{"compound": "orthorhombic Ca5Mn2O8", "space_group": "Immm", "method": "r2SCAN+U", "shear modulus [GPa]": 73, "Young's modulus [GPa]": 182}
{"compound": "orthorhombic MgTe2O5", "space_group": "Pbcn", "method": "DFT-r2SCAN", "shear modulus [GPa]": 40, "Young's modulus [GPa]": 99}
{"compound": "rhombohedral Rb4Ag13", "space_group": "R-3m", "method": "r2SCAN+rVV10", "bulk modulus [GPa]": 32}
{"compound": "monoclinic Li6Mg2Cd3ZnTe6Br6", "space_group": "Pm", "method": "DFT-r2SCAN", "density [g/cm³]": 4.02, "energy above competing phases [meV/atom]": 33, "cohesive energy [eV/atom]": 2.84}
{"compound": "cubic ordered In0.75Al0.25P", "space_group": "P-43m", "method": "DFT-r2SCAN", "density [g/cm³]": 4.23, "energy above competing phases [meV/atom]": 9, "cohesive energy [eV/atom]": 3.50}
{"compound": "LiAgHgSnS4", "space_group": "I-4", "system": "(101) surface", "method": "DFT-r2SCAN", "surface energy [J/m²]": 0.36}
{"compound": "orthorhombic TcAlGe", "space_group": "Cmcm", "method": "DFT-r2SCAN", "density [g/cm³]": 7.70, "energy above competing phases [meV/atom]": 41, "cohesive energy [eV/atom]": 4.99}
{"compound": "orthorhombic Re6C2N", "space_group": "Cmcm", "system": "(010)-oriented surface", "method": "DFT-r2SCAN", "work function [eV]": 5.18}
{"compound": "orthorhombic LaYTeO6", "space_group": "P212121", "method": "DFT-r2SCAN", "net moment [μB per atom]": 0.00}
{"compound": "cubic Fe3Sb", "space_group": "Pm-3n", "method": "DFT-r2SCAN", "largest atomic moment [μB]": 2.75, "magnetisation [T]": 1.64, "size of the spin polarisation at Fermi level [%]": 55, "lead of parallel spins over the best other order [meV per magnetic atom]": 99}
{"compound": "orthorhombic aluminum trifluoride", "space_group": "Pmmn", "measured": "AlF3 (R-3c): cohesive energy 5.35 eV per atom (heats of formation); AlF3 (trigonal, R-3c): density 3.1 g/cm³", "method": "DFT-r2SCAN", "density [g/cm³]": 2.59, "energy above competing phases [meV/atom]": 31, "cohesive energy [eV/atom]": 5.40}
{"compound": "tetragonal Ba2GaIrO2", "space_group": "P4/nmm", "system": "(001)-oriented surface", "method": "DFT-r2SCAN", "surface energy [J/m²]": 0.49}
{"compound": "α-Al2O3", "space_group": "R-3c", "measured": "volume 8.53 Å³/atom (diffraction)", "method": "DFT-r2SCAN", "volume [Å³ per atom]": 8.5}
{"compound": "cubic SrZn12", "space_group": "Fm-3c", "system": "compare: mixture", "method": "RPBE against the same mixture relaxed again", "energy in RPBE above the mixture of its competing phases [meV per atom]": -1}
{"compound": "CuInGeSe4", "space_group": "I-4", "method": "r2SCAN+rVV10", "density [g/cm³]": 5.35, "energy above competing phases [meV/atom]": -4, "cohesive energy [eV/atom]": 3.54}
{"compound": "orthorhombic Li4Ta3Mo4Re3N16", "space_group": "Amm2", "method": "DFT-HSE06", "theoretical least direct gap [eV]": 1.51}
{"compound": "monoclinic Sr2PtTiO6", "space_group": "P21/c", "method": "DFT-HSE06", "theoretical least direct gap [eV]": 2.65, "theoretical band gap with spin-orbit coupling [eV]": 2.55}
{"compound": "orthorhombic barium nitridoborate", "space_group": "P212121", "system": "point defect V(N)^×, N-rich limit", "method": "DFT-r2SCAN", "defect formation energy [eV]": 3.45}
{"compound": "Ca12Te4O25", "space_group": "P1", "method": "DFT-r2SCAN", "net moment [μB per atom]": 0.00}
{"compound": "tetragonal CaBe2N2", "space_group": "I4/mcm", "system": "without spin polarization", "method": "DFT-r2SCAN", "energy of formation [eV per atom]": -1.25}
{"compound": "CsTi2OTe2", "space_group": "P4/mmm", "method": "DFT-PBEsol", "volume [Å³ per atom]": 24.1}
{"compound": "tetragonal CsPr3Ru4Ir4Si8", "space_group": "P4/mmm", "method": "DFT-r2SCAN", "remark": "4f moments left out", "net moment [μB per atom]": 0.00}
{"compound": "tetragonal NbGa2Al", "space_group": "I-4m2", "method": "DFT-r2SCAN", "shear modulus [GPa]": 106, "Young's modulus [GPa]": 254}
{"compound": "tetragonal NaLi4Mg4Zn6Al5Te20", "space_group": "I-4", "method": "the study of doping limits (r2SCAN, against HSE06's band edges)", "p-type doping limit above the valence-band top [eV]": 1.11, "n-type doping limit below the conduction-band bottom [eV]": 0.94, "lower doping limit [eV]": 0.94}
{"compound": "monoclinic Li2Ba2SrCaSi2N6", "space_group": "C2/c", "method": "an estimate of Ce³⁺'s light (r2SCAN+U ΔSCF and a learned potential's force constants)", "estimated Stokes shift of Ce³⁺ [eV]": 0.69, "estimated width of each of Ce³⁺'s two emission bands at 300 K [meV]": 339}
{"compound": "orthorhombic dibarium ferrite", "space_group": "Imma", "method": "r2SCAN+U", "bulk modulus [GPa]": 113}
{"compound": "orthorhombic CaYSc4O8", "space_group": "Pmn21", "method": "DFT-r2SCAN", "net moment [μB per atom]": 0.00}
{"compound": "BaPbSi3O9", "space_group": "P-6c2", "system": "(10-12) surface", "method": "DFT-r2SCAN", "remark": "may be polar", "surface energy [J/m²]": 1.16}
{"compound": "orthorhombic BaMg16Zn15Te32", "space_group": "F222", "method": "HSEsol", "theoretical band gap [eV]": 2.48}
{"compound": "BaSrNF", "space_group": "R3m", "method": "r2SCAN+rVV10", "volume [Å³ per atom]": 20.4}
{"compound": "rhombohedral MnRh2Ga2Al2", "space_group": "R-3m", "system": "(01-15)-oriented surface", "method": "RPBE", "adsorption energy of H by RPBE [eV]": -0.16}
{"compound": "rhombohedral NaDySe2", "space_group": "R-3m", "method": "r2SCAN+rVV10", "energy of formation [eV per atom]": -2.00}